First-principles data

optB88-vdW predicts that Sc6CuP2 in P-62m (remark: doubtful) has a volume of 19 Å³/atom.
AM05 gives tetragonal Li$_{3}$NbO$_{4}$ in I$\bar{4}$2m a volume of 12 Å³/atom. As measured, Li3NbO4 (C2/m) has a volume of 9.39 Å³/atom (20 K, diffraction).
PBEsol predicts that monoclinic TiNi$_{3}$Pt in Cm has a volume of 12 Å³/atom.
r2SCAN gives triclinic SnZrICl$_{5}$ in P1 (remark: doubtful: this method may have relaxed the cell to another structure than the given one) a volume of 31 Å³/atom.
LAK gives L21 TiPd$_{2}$In a volume of 17 Å³/atom.
HSE06 predicts that scheelite-type ZrGeO$_{4}$ has a volume of 10 Å³/atom. In experiments on it, the volume is 10.41 Å³/atom (diffraction).
r2SCAN predicts that trigonal MgHg$_{2}$Zn$_{3}$O$_{6}$ in P3m1 has a volume of 13 Å³/atom.
PET-MAD-S 1.6+D3(BJ) (machine-learned potential) predicts that monoclinic Fr$_{2}$Li$_{3}$I$_{2}$Br$_{3}$ in C2/m has a volume of 34 Å³/atom.
LDA gives rhombohedral Hf$_{2}$V$_{3}$Mn in R$\bar{3}$m a volume of 15 Å³/atom.
PBEsol predicts that rhombohedral LaLu$_{3}$O$_{6}$ in R3 has a volume of 14 Å³/atom.
PET-OMat-S (machine-learned potential) gives CaPb2SnTe4 in P2/m (-1.2% uniaxial strain along [001]) a volume of 34 Å³/atom.
HSE06 gives Ti2AgAl3 in P3m1 a volume of 17 Å³/atom.
MS-PBEl gives tetragonal Ti$_{2}$VSi$_{2}$ in P4/mbm a volume of 15 Å³/atom.
r2SCAN+rVV10+SOC gives SnPbSi2Te6 in P312 a volume of 33 Å³/atom.
PBEsol predicts that Ba2CuZn in R3m (at 1.5 GPa) has a volume of 32 Å³/atom.
MACE-MPA-0 (machine-learned potential) predicts that alpha-Zr in P6$_{3}$/mmc has a volume of 23 Å³/atom. Measurements on it find a volume of 23.28 Å³/atom (diffraction).
r2SCAN predicts that rock-salt ScP in Fm-3m has a volume of 19 Å³/atom. Experimentally, ScP (Fm-3m) has a volume of 18.74 Å³/atom (diffraction).
PET-OMat-S (machine-learned potential) predicts that C49 HfSi2 in Cmcm has a volume of 16 Å³/atom. In experiments on HfSi2 (Cmcm), the volume is 16.23 Å³/atom (diffraction).
optB88-vdW predicts that hexagonal SrAgBi in P6$_{3}$/mmc has a volume of 30 Å³/atom. Measurements on it find a volume of 29.10 Å³/atom (diffraction).
EAM (force field) predicts that tetragonal WPt$_{2}$Cu in P4/mmm (+0.75% biaxial strain parallel to (100)) has a volume of 15 Å³/atom.
HSE06 predicts that rhombohedral In$_{2}$Ga$_{5}$Sb$_{7}$ in R3m has a volume of 31 Å³/atom.
HISS predicts that triclinic CuAgGa$_{2}$Se$_{2}$Te$_{2}$ in P1 has a volume of 26 Å³/atom.
PBEsol gives hexagonal SrGa$_{2}$ in P6/mmm a volume of 25 Å³/atom.
PET-OMat-S (machine-learned potential) predicts that rhombohedral La$_{2}$PtS in R$\bar{3}$m has a volume of 27 Å³/atom.